Computed values

When CdCON₂H₄Cl₂ (space group P1̄) is calculated with r²SCAN+rVV10 shifted to the HSE06 gap, the refractive index at 589 nm (at 34° from a) is 1.67, the refractive index at 589 nm (nearly perpendicular to the ac plane) is 1.75 and the refractive index at 589 nm (at 39° from c) is 1.78.
We ran DFT-r2SCAN on LiNb₂O₅ (space group Cmcm) and found that its mean Bader charge (Li) is 0.92 e, its mean Bader charge (Nb) is 2.67 e and its mean Bader charge (O) is -1.25 e.
We ran DFT-r2SCAN on GaSbO4 (space group P21/c) and found that its distance to the next valence band is 0.48 eV.
When NiZr₂S₄ (space group Fd3̄m) is calculated with DFT-r2SCAN, the field gradient Vzz (Ni) is 0.00 ×10²¹ V/m², the field gradient Vzz (Zr) is 1.56 ×10²¹ V/m², the field gradient's asymmetry (Zr) is 0.00, the quadrupole coupling size (Zr) is 6.63 MHz, the highest NQR line (Zr) is 1.99 MHz and the field gradient Vzz (S) is 2.53 ×10²¹ V/m².
When orthorhombic BaF₂ (space group Pnma) is calculated with DFT-r2SCAN, the gap slope with pressure is 21.7 meV/GPa, the computed gap slope with log volume is -1.30 eV, the computed least direct gap slope with log volume is -1.30 eV and the hydrostatic bulk modulus is 59.9 GPa. In the lab, it shows a bulk modulus of 51 GPa (PbCl2 type).
We ran r²SCAN+rVV10 shifted to the HSE06 gap on C₇H₇IN₂O₃ (space group P1̄) and found that its refractive index at long wavelengths is 2.01, its electronic permittivity is 4.03, its refractive index at 589 nm is 2.33, its birefringence at long wavelengths is 0.839, its birefringence at 589 nm is 1.507 and its onset of direct absorption at 1 per μm is 2.40 eV.
We ran r²SCAN+rVV10 on CH6MnN10 (space group P21/c) and found that its bulk modulus is 22 GPa.
When C₉H₁₃Cl₂N₃O₄PtS (space group P1̄) is calculated with r²SCAN + SOC, the valence spin splitting is 0.00 meV, the valence spin splitting coefficient α is 0.00 eV Å, the conduction spin splitting is 0.00 meV and the conduction spin splitting coefficient α is 0.00 eV Å.
We ran r²SCAN+U on Ba₃Np₂VO₉ (space group Cc) and found that its energy of formation is -3.2 eV/atom.
We ran DFT-r2SCAN on NiIrIn₂ (space group P4/mmm) and found that its mean Bader basin volume (Ni) is 13.8 Å³, its mean Bader basin volume (Ir) is 19.9 Å³ and its mean Bader basin volume (In) is 15.1 Å³.
We ran DFT-r2SCAN on Hf₄Ga₂CN (space group P3̄m1) (remark: metallic, and in good metals electrons carry most of the heat) and found that its electronic thermal conductivity by Wiedemann Franz at 300 K is 24 W/(m K), its bulk over shear modulus is 1.48, its longitudinal sound speed is 5.11 km/s, its transverse sound speed is 3.04 km/s, its mean sound speed is 3.37 km/s, its Debye temperature is 400 K and its minimum lattice thermal conductivity is 0.99 W/(m K).
We ran DFT-r2SCAN on NiCuAs6 (space group C2/m) and found that its volume is 19 Å³/atom.
We ran DFT-HSE06 on CsGdZnS₃ (space group Cmcm) and found that its computed band gap is 3.6 eV. Experiment gives CsGdZnS3 (Cmcm) a band gap of 3.7 eV.
We ran DFT-r2SCAN on ordered Sr₀.₅Ca₀.₅Ge (space group Pmc2₁) (remark: metallic, and in good metals electrons carry most of the heat) and found that its bulk over shear modulus is 1.39, its longitudinal sound speed is 4.63 km/s, its transverse sound speed is 2.81 km/s, its mean sound speed is 3.11 km/s, its Debye temperature is 309 K and its minimum lattice thermal conductivity is 0.64 W/(m K).
We ran DFT-HSE06 on TlGaZrCl6 (space group P-31c) and found that its computed least direct gap is 3.44 eV, its computed band gap with spin-orbit coupling is 3.32 eV and its computed least direct gap with spin-orbit coupling is 3.38 eV.
When FeB (space group Cmcm) is calculated with r²SCAN + SOC, the magnetic anisotropy constant is 0.66 MJ/m³, the magnetic anisotropy energy is 0.066 meV per magnetic atom, the magnetic anisotropy field is 1.2 T, the magnetic hardness parameter is 0.65, the bound on the energy product is 385 kJ/m³ and the spin magnetisation is 1.39 T. Experiment gives FeB (Pnma) a magnetic anisotropy constant of 0.4 MJ/m³ (an effective constant for the orthorhombic crystal, at room temperature) and a saturation moment per atom of 0.56 μB (extrapolated to 0 K).